DFT results

## dinickel orthosilicate (Fd-3m)
HSE results
calculated band gap: 4.9 eV

## MgLu₂S₄ thiospinel
HSE results
calculated band gap: 2.9 eV

## AuIn7Nb8F48 (R-3)
r²SCAN results
magnetic moment: 0.0 μB per atom

## ilmenite-type magnesium metastannate (R-3)
HSE results
formation energy: -2.1 eV per atom

## Ag8MnGa7O16 (C2/m)
HSE results
calculated band gap: 1.6 eV

## chalcopyrite CdSiAs2 (I-42d)
r²SCAN results
density: 5.04 g/cm³
energy above competing phases: -48 meV/atom
cohesive energy: 3.07 eV/atom
expt.: density = 5.12 g/cm³ (chalcopyrite, 298 K, X-ray)

## scheelite lithium yttrium tetrafluoride
r²SCAN results
volume: 12 Å³ per atom
expt.: volume = 11.93 Å³/atom (diffraction)

## ordered ZnSe₀.₇₅S₀.₂₅ (R3m), cobalt interstitial
the study of a defect (r2SCAN, against HSE06's band edges) results
defect's formation energy in mid-gap, under the growth that favours it: 1.81 eV
interstitial's formation energy in mid-gap, from its element: 1.81 eV